Simulation summary

## Ca2Th2Ge3 [I213], (100) surface
r2SCAN results
surface energy γ: 1.06 J m-2

## LaYI2Cl4 [C2]
HSE06 results
mean atomic volume: 43.0 Å^3/atom

## copper aluminum oxide (CuAl3O6) [R3]
r2SCAN results
bulk elastic modulus: 241 GPa

## K2Na4(O2)3 [Pbca]
r2SCAN+rVV10 results
mean atomic volume: 14.5 Å^3/atom

## LiY2AgTe4 [P-4]
r2SCAN+rVV10 results
mean atomic volume: 29.6 Å^3/atom

## PdAg3 intermetallic [I4/mmm]
r2SCAN results
mean atomic volume: 16.6 Å^3/atom

## LiZnN (lithium zinc nitride) [F-43m]
r2SCAN results
total magnetic moment per atom: 0.00 μB/atom

## Pt8Pb intermetallic [R-3m]
r2SCAN results
formation energy: -0.01 eV per atom

## LiIrCuZn3 [P3m1], (01-11) surface
r2SCAN results
surface energy γ: 1.32 J m-2

## InCrNbO7 [P3]
DD-r2SCANH with spin-orbit coupling results
calculated bandgap: 3.65 eV

## Ca2BiScO6 [P21/c]
PBEsol results
shear elastic modulus: 76 GPa
tensile modulus: 193 GPa

## CuI (copper(I) iodide) [Pnma]
HSE06 results
calculated direct band gap: 2.60 eV
bandgap calculated with spin–orbit coupling (SOC): 2.41 eV
experiment: CuI (F-43m): band gap = 2.95 eV, band gap = 2.95 eV (298 K)

## Be3SiPS2Cl3 [I212121]
HSE06 results
calculated direct band gap: 3.94 eV

## Pa2GeSe [I41/amd]
r2SCAN+rVV10 results
bulk elastic modulus: 120 GPa

## Ta6Al7 intermetallic [R-3m], (0001) slab, slab: large
r2SCAN results
H adsorption energy (r2SCAN): -0.65 eV

## MgZrF6 (magnesium hexafluorozirconate) [R-3]
r2SCAN results
bulk elastic modulus: 10 GPa

## CsTh2Te3 [P-3m1]
PBEsol results
shear elastic modulus: 15 GPa
tensile modulus: 39 GPa

## TiTaSi2 [P21/m]
PBEsol results
mean atomic volume: 14.7 Å^3/atom

## RaHf2N3 [P-3m1], no spin
r2SCAN results
formation energy: -1.49 eV per atom

## barium magnesium oxide (Ba35MgO36) [P3m1]
r2SCAN0 results
mean atomic volume: 20.2 Å^3/atom

## bismuth hafnium nitride (Bi2Hf5N4) [P-3m1]
r2SCAN+rVV10 results
bulk elastic modulus: 105 GPa

## Bi3SnTa3WO16 [C2]
r2SCAN results
total magnetic moment per atom: 0.00 μB/atom

## Sn2Se3 (tin sesquiselenide) [C2/m]
r2SCAN+rVV10 results
average surface energy γ_avg of the Wulff particle: 0.27 J m-2
percentage area of the main crystallographic form in the equilibrium habit: 34 %
equilibrium crystal shape (ECS) flatness: 1.07
elongation of the Wulff shape: 1.42
sphericity (Wulff construction): 0.86
formation energy of a 5 nm nanoparticle: -0.346 eV per atom

## lithium indium nitride (LiInN) [P63/mmc]
r2SCAN results
mean atomic volume: 13.2 Å^3/atom

## Ge2SiN4 [R-3]
HSE06 results
calculated bandgap: 4.49 eV

## Th2CmO6 [Immm]
r2SCAN results
calculated bandgap: 0.62 eV

## rubidium lutetium oxide (RbLuO2) [R-3m]
PBEsol, at the ground state's structure results
predicted Ce³⁺ 5d level position below the host CBM: 0.44 eV

## ScWOs intermetallic [Imma]
r2SCAN results
ρ: 13.32 g/cm³
energy relative to competing phases: 40 meV atom⁻¹
cohesive energy: 6.97 eV per atom
DOS at the Fermi level: 0.74 per eV per atom

## cobalt tantalum germanide (Co2TaGe) [I4/mmm], (111) slab
r2SCAN results
surface energy γ: 2.09 J m-2

## scandium titanium nitride (Sc3TiN4) [Cmmm], (010) slab
r2SCAN results
surface energy γ: 1.41 J m-2

## lutetium scandium antimonide (LuScSb2) [P-3m1], (10-10) slab, slab: large
r2SCAN results
H adsorption energy (r2SCAN): -0.23 eV
energy of adsorption of CO (r²SCAN meta-GGA): -0.90 eV
ΔE(H*) − ΔE(CO*) computed with r2SCAN: 0.67 eV

## titanium vanadium oxide (TiV9O25) [P1]
r2SCAN+U results
shear elastic modulus: 27 GPa
tensile modulus: 62 GPa